With r2SCAN0, we obtain for perovskite KCoF3 in Pm-3m, no. 221 (remark: without LO-TO splitting) a highest zone-center phonon frequency of 454 cm-1. As measured, it has a highest zone-centre phonon of 422.9 cm⁻¹ (infrared reflectivity fit). With MACE-MPA-0 (a learned potential that was trained on PBE), at its own relaxed structure and not DFT's, we obtain for cubic BaTiO3 in Pm-3m, no. 221 a volume of 13.1 Å³/atom. Measurements on it find a volume of 13.61 Å³/atom (diffraction). With revPBE+D3, we obtain for delafossite AgInO2 in R-3m a lattice constant a of 3.293 Å and a lattice constant c of 19.106 Å. Experiment gives it a = 3.276, c = 18.875 Å (3-layer polytype, powder X-ray diffraction). Calculations on CoCr2O4 spinel with PBE0 yield a net magnetic moment of 0.43 μB/atom. In experiments on it, the saturation moment per atom is 0.0257 μB (spinel).